Simulation summary

formula  space group  case  functional  remark  result  observed
TaP  P63/mmc  at 7.5 GPa  DFT (PBE)  -  calculated energy gap 0.00 eV  TaP (I41md) at ambient pressure: band gap 0 eV (metallic, no gap)
anatase-type stannic oxide  I41/amd, no. 141  -  DFT (PBEsol)  -  lowest zone-center optical phonon frequency (negative if imaginary) 141.7 cm^-1  -
tetragonal molybdenum diarsenide  I4/mmm, no. 139  -  r²SCAN+rVV10  -  DOS near E_F (about ±0.2 eV) 0.660 states/eV per atom  -
InAlO3  R3c  -  HSE06 hybrid DFT  -  calculated energy gap 3.88 eV  -
rhombohedral PtO8ICl  R3, no. 146  -  r²SCAN+rVV10  -  formation energy per atom 0.08 eV per atom  -
PbPS3  -  atomically thin sheet  r2SCAN meta-GGA  -  calculated energy gap 2.46 eV  -
hexagonal GaPtMn  P63/mmc, no. 194  -  DFT (PBEsol)  -  net spin moment 1.13 μB/atom  saturation moment per atom 1.1 μB (single crystal, 2 K, SQUID-VSM magnetometry)
PrRh3C2  P6/mmm  -  DFT-LDA  -  net spin moment 0.35 μB/atom  -
monoclinic ordered PbSe0.5Te0.5  C2/m, no. 12  -  PET-OMat-S (machine-learned potential)  doubtful: it includes the strain energy of another functional's geometry  formation energy per atom -0.44 eV per atom  -
cubic Fe3N4  Fd-3m, no. 227  on the lattice of Fe3O4  DFT (PBEsol)  -  net spin moment 0.13 μB/atom  -
orthorhombic TiW2TaSe8  Pmm2, no. 25  -  PBE+D3(BJ)  -  volumetric mass density 8.300 g/cm^3; nearest-neighbor distance averaged over all atoms 2.544 Å; length of lattice vector a 3.342 Å; b lattice parameter 12.60 Å; c 5.835 Å; mean bond length between the Ti site and its 6 nearest neighbours 2.556 Å  -
cubic dicopper oxide  Pn-3m, no. 224  -1.2% biaxial strain in the (001) plane  DFT-LDA  -  calculated energy gap 0.66 eV  unstrained Cu2O (cuprite, Pn-3m): band gap 2.1 eV
hexagonal ReMoS4  P-6m2, no. 187  -  rev-vdW-DF2  -  volume per atom 17.7 A^3/atom  -
Ba2ZrPbO6  P4/mmm  -  r2SCAN meta-GGA  -  directionally averaged hole effective mass (harmonic mean) 0.625 m0  -
tetragonal TiZrSr2O6  P4/mmm, no. 123  -  MACE-MPA-0 (machine-learned potential)  -  formation energy per atom -3.30 eV per atom  -
tetragonal Zn2Ni4Na2O7  P42nm, no. 102  -  PBE+U  -  maximum site-projected spin moment 1.750 Bohr magnetons  -
SrSnHfTiO6  F-43m  -  DFT (PBEsol)  -  volume per atom 12.7 A^3/atom  -
monoclinic ordered Ta0.75Nb0.25C  C2/m, no. 12  -  PET-OMat-S (machine-learned potential)  without LO-TO splitting  highest-frequency Γ mode without LO–TO splitting 655 cm^-1  -
zincblende indium(III) antimonide  -  -  DFT (PBEsol)  -  Vickers hardness (empirical model) 3.037 GPa; polycrystalline longitudinal sound velocity 3.502 km/s; S-wave velocity of the polycrystalline material 1.884 km/s; Θ_D (elastic) 192.1 K  Knoop hardness 223 kgf/mm² (zincblende, 300 K), longitudinal speed of sound 3.8 km/s, transverse speed of sound 1.91 km/s (293 K), Debye temperature 202 K
rhombohedral CdHgSSe  R3m, no. 160  on the lattice of PbCdSSe  DFT (PBEsol)  -  nearest-neighbor distance averaged over all atoms 2.601 Å; mean bond length between the Hg site and its 4 nearest neighbours 2.719 Å  -
tetragonal Pd2CeSi2  I4/mmm, no. 139  -2.4% biaxial strain in the (001) plane  LAK  -  Fermi-level density of states 0.941 states/eV per atom  -
BiScO3  Pmm2  -  MACE-MPA-0 (machine-learned potential)  -  volume per atom 15.7 A^3/atom  BiScO3 (C2): volume 13.73 Å³/atom (diffraction)
SiO2  P6222  +3% biaxial strain in the (10-10) plane  non-SCC DFTB (tight binding)  -  volume per atom 13.4 A^3/atom  unstrained SiO2 (P6222): volume 13.23 Å³/atom (diffraction)
monoclinic Co5NaO3F5  Cm, no. 8  +3% uniaxial strain along [010]  DFT (PBE)  not the ground state  length of lattice vector a 10.66 Å; b lattice parameter 6.173 Å; c 6.149 Å; volumetric mass density 4.586 g/cm^3; nearest-neighbor distance averaged over all atoms 1.974 Å; minimum first-shell distance around O 1.872 Å  -